Zr2Ni in #70 by PBE -> density 7.22 g/cm³, energy above competing phases 6 meV/atom, cohesive energy 6.05 eV/atom, states at Fermi level 1.12 per eV per atom; vs measured: Zr2Ni (I4/mcm): density = 7.234 g/cm³ (single crystal, 293 K)
Cs2NiAs2 in #14 by r2SCAN -> largest atomic moment 0.01 μB, magnetisation 0.02 T, size of the spin polarisation at Fermi level 22 %
FeNF3 in #166 by r2SCAN+U -> density 3.00 g/cm³, energy above competing phases 18 meV/atom
KSnAs in P63mc by AFQMC on cohesion (against r2SCAN+rVV10) -> correction by AFQMC to the cohesive energy -0.10 eV per atom
Na5Au4O8F in #12 by r2SCAN -> density 7.35 g/cm³, energy above competing phases 8 meV/atom, cohesive energy 3.49 eV/atom
CuMnSeI in #25 by HSE06 -> calculated band gap 2.66 eV
PdSn4 in #68 by r2SCAN -> bulk modulus 64 GPa; vs measured: bulk modulus = 89 GPa (powder)
RbKO in #62 by r2SCAN -> density 3.42 g/cm³, energy above competing phases 40 meV/atom, cohesive energy 2.55 eV/atom
K3Co2O3(PO4) in P1 by PBE -> volume 17.0 Å³ per atom
Sr2FeRuO6 in #148 by r2SCAN+U -> magnetic moment 0.00 μB per atom
BiTeBr in P3m1 by r2SCAN -> density 6.24 g/cm³, cohesive energy 2.52 eV/atom; vs measured: density = 6.65 g/cm³ (experimental density)
YAu5 in #216 by r2SCAN -> bulk modulus 134 GPa